Task: estimate the DFT-PBEsol result for a freestanding sheet of BN.
Answer: hole eff. mass (directional harmonic avg.) 0.631 m_e

Task: estimate the PET-OMat-S (machine-learned potential) result for MnLiAs [P4/nmm] ((001) plane strained biaxially by +0.5%).
Answer: cell volume per atom 15.8 Å³/atom
Experiment gives unstrained MnLiAs (P4/nmm) a volume of 18.72 Å³/atom (diffraction).

Q: What does DFT-PBE give for Cu2OSe [P-4m2] (+2.25% shear strain between [100] and [001])?
A: The avg. NN distance r_NN is 2.101 Å, the d_min(Se–first shell) is 2.402 Å and the maximum distance from Se to its first-shell neighbors is 2.412 Å.

Q: What does DFT-PBE give for ZrSi4C5 [P3m1]?
A: The electron band mass is 0.68 m_e.

Task: estimate the GW (G₀W₀@PBE) result for zinc-blende BeTe.
Answer: calculated E_g (direct) 4.686 eV
In the lab, it shows a smallest direct gap of 4.2 eV.

Task: estimate the DFT-PBE result for PbBiBa2S6 [C2/m].
Answer: DOS within ~0.2 eV of E_F 0.512 states/eV per atom

Task: estimate the DFT (LDA) result for Ti2ZrHfN2 [P2_1] ((010) plane strained biaxially by -3.6%).
Answer: DOS within ~0.4 eV of E_F 0.576 states/eV per atom

Q: What does PW91 give for Zn2Hg3MgS6 [P3m1]?
A: The calculated bandgap is 0.31 eV.

Task: estimate the DFT-PBE result for PbHfSiGeO8 [Imm2].
Answer: electron band mass 0.21 m_e

Q: What does DFT-PBEsol give for Ag2AuCl3 [Cmcm]?
A: The E_form is -0.28 eV per atom.

Task: estimate the RPBE result for hexagonal Na3Sb [P63/mmc] (+1.6% biaxial strain in the (0001) plane, other dimensions held).
Answer: elastic strain energy 1.536 meV/atom and mean in-plane stress σ_∥ (positive = tensile) 0.761 GPa

Task: estimate the GFN1-xTB (tight binding) result for wurtzite InP [P63mc] (-0.8% uniaxial strain along [1-100]).
Answer: elastic strain energy 0.392 meV/atom and longitudinal stress in uniaxial tension (+) or compression (−) -0.582 GPa

Task: estimate the DFT (r2SCAN) result for Al2In2O3S3 [R3] (P = 5 GPa).
Answer: DOS within ~0.2 eV of E_F 0.128 states/eV per atom

Q: What does GLLB-SC give for MoWO6 [Amm2] (P = 1.5 GPa) (remark: doubtful)?
A: The hole eff. mass (directional harmonic avg.) is 1.635 m_e.

Task: estimate the PET-OMat-S (machine-learned potential) result for Ni3Fe2Mn [P4/mmm].
Answer: C44 117.7 GPa

Q: What does PET-OMat-S+D3(BJ) (machine-learned potential) give for Hf3Si3N8 [R3] (remark: without LO-TO splitting)?
A: The highest optical phonon frequency at Γ is 913 cm^-1.

Task: estimate the vdW-DF result for WNbSSe3 [P3m1].
Answer: DOS within ~0.2 eV of E_F 0.497 states/eV per atom

Task: estimate the PBE+D3(BJ) result for WMo3S8 [P-6m2].
Answer: cell volume per atom 17.3 Å³/atom

Task: estimate the DFT-PBEsol result for SnGe2SiO8 [Imm2].
Answer: hole eff. mass (directional harmonic avg.) 1.315 m_e

Task: estimate the r²SCAN+D3(BJ) result for RuO4 [C2/c].
Answer: d_min(Ru–first shell) 1.688 Å and maximum distance from Ru to its first-shell neighbors 1.689 Å

Task: estimate the PET-OMat-S (machine-learned potential) result for MnHfSr2O6 [P4/mmm] (remark: not the ground state).
Answer: cell volume per atom 13.1 Å³/atom

Q: What does DFT-PBEsol give for α-GeTe [R3m] (+1.5% biaxial strain in the (0001) plane, other dimensions held)?
A: The softest optical mode frequency at q = 0 (negative if unstable) is 68.08 cm^-1.

Q: What does DFT (LDA) give for Pb5C3Ge2 [R3m] (remark: doubtful)?
A: The DOS within ~0.2 eV of E_F is 0.410 states/eV per atom.

Task: estimate the B3LYP result for AlIn2As3 [P3m1] (uniaxial ε_[11-20] = -3.6%, ε_⊥ = 0).
Answer: calculated bandgap 1.30 eV